Computed values

crystal; symmetry; theory; V/N [A^3/atom]; experiment
CuN2P; #122; r2SCAN; 9.6; -
LiBi2SbO6; R3; HSE06; 13.6; -
CuBr (copper(I) bromide); #181; rev-vdW-DF2; 20.7; CuBr (F-43m): volume = 23.03 Å³/atom (diffraction)
AsHoSTh; #123; r2SCAN; 23.9; -